Calculated properties

In the lab, SiC (4H polytype, P63mc) shows a band gap of 3.26 eV. With DD-PBE0, we obtain for 36H-SiC (P3m1, no. 156) a calculated band gap Eg of 2.72 eV.